First-principles data

Within PBE, a ZB indium phosphide(110) slab (12.5 Å thick film) is found to have an electron affinity of 3.78 eV. Measurements on it find an electron affinity of 4.4 eV ((110) face, derived from the photoelectric threshold).
Within PBE, a zinc blende hafnium carbide(110) slab (F-43m) (3.6 Å thick film) is found to have an ionization energy of 3.75 eV.
A sheet of CuI (P3m1) (3 layers) was studied in PBE+D3(BJ), where its ionization energy equals 4.73 eV. In the lab, CuI (F-43m) shows an ionisation energy of 5.2 eV.
A neutral N-site vacancy (next to 6 Sc) in Sc3AlN4 (P4/mmm) (relative to the pure elements, supercell of 32 atoms) was studied in PBEsol, where its defect formation energy equals 3.99 eV.
Within PBE+D3(BJ), the (001) face of CsI3 (cesium triiodide) (Pnma) (10.1 Å thick film) is found to have an electron affinity of 4.06 eV.
Within LDA, a 2D sheet of Hf2ZrSe4Te2 (C2/m) (1 ML) (remark: doubtful) is found to have a density of states within about 0.2 eV of the Fermi level of 0.157 states/eV per atom.
Within PBEsol, GaAlNAs (P3m1) (remark: doubtful) is found to have a density of states within about 0.4 eV of the Fermi level of 0.095 states/eV per atom.
Within PBEsol, a HfTi2N3(10-10) slab (P-3m1) (10.6 Å thick film) is found to have a work function of 4.09 eV.
Al2PAs (R3m) was studied in PBE, where its hole mass (harmonic mean over directions) equals 0.282 m_e.
Within r2SCAN, a 2D sheet of Ga6Se3TeS2 (remark: doubtful) is found to have an electron affinity of 3.47 eV.
An Al substitutional on Si (site 5 of 6) in Ge2Si3 (R3m) (1-in-24 replacement) was studied in MACE-MPA-0 (machine-learned potential), where its substitution energy equals 0.18 eV.
A Sc substitutional on Zr in ZrGeO4 (zirconium germanate) (I-4m2) (1-in-5 replacement) was studied in r2SCAN, where its net spin moment of the cell equals 1 μB and its largest spin moment on one atom equals 0.136 μB.
Within r2SCANh, a rutile titanium dioxide(110) slab (P42/mnm) (6.5 Å thick film) is found to have a theoretical band gap of 3.71 eV. Measurements on bulk TiO2 (rutile, P42/mnm) find a band gap of 3.06 eV (298 K, stated as direct).
A sheet of Si4H was studied in PBEsol, where its ionization energy equals 4.50 eV.
Within PBE, Hf2TaNbC4 (C2/m) is found to have a volume of 11.9 Å³/atom.
an α-sodium disulfide(10-10) slab (P-62m) (4.4 Å thick film) was studied in PBEsol, where its theoretical band gap equals 1.03 eV.
Within r2SCAN+D3(BJ), a 2D sheet of SiH (P-3m1) (3-layer) is found to have a cleavage energy of 0.17 J/m2.
A Sb substitutional on Sn in SnGe7 (Pmm2) (1-in-4 replacement) was studied in PET-OMat-S (machine-learned potential), where its substitution energy equals 0.22 eV.
A Si substitutional on Ga (site 1 of 4) in Ga4Te2SeS (P3m1) (1-in-16 replacement) was studied in LDA (remark: doubtful: it includes the strain energy of another functional's geometry), where its substitution energy equals 1.17 eV.
Within LDA, a 2D sheet of TaTe2 (tantalum ditelluride) (remark: doubtful) is found to have a density of states within about 0.4 eV of the Fermi level of 0.578 states/eV per atom.
ZrO2 (zirconium dioxide) (Pca21) was studied in PBEsol, where its theoretical smallest direct gap equals 3.901 eV. In the lab, ZrO2 (monoclinic, P21/c) shows a smallest direct gap of 5.3 eV (electron energy loss spectroscopy).
an Al2AsSb(11-20) slab (P3m1) (4.2 Å thick film) was studied in HSEsol, where its electron affinity equals 3.60 eV.
A 2D sheet of SnGe3O4 was studied in r2SCAN, where its hole mass (harmonic mean over directions) equals 1.135 m_e.
A Cd substitutional on Al in cubic aluminum phosphide (1-in-16 replacement) was studied in PBEsol, where its lattice constant a equals 5.491 Å, its mean distance from the doped site to its 4 nearest neighbours equals 2.509 Å and its change in volume per atom equals 1.109 %.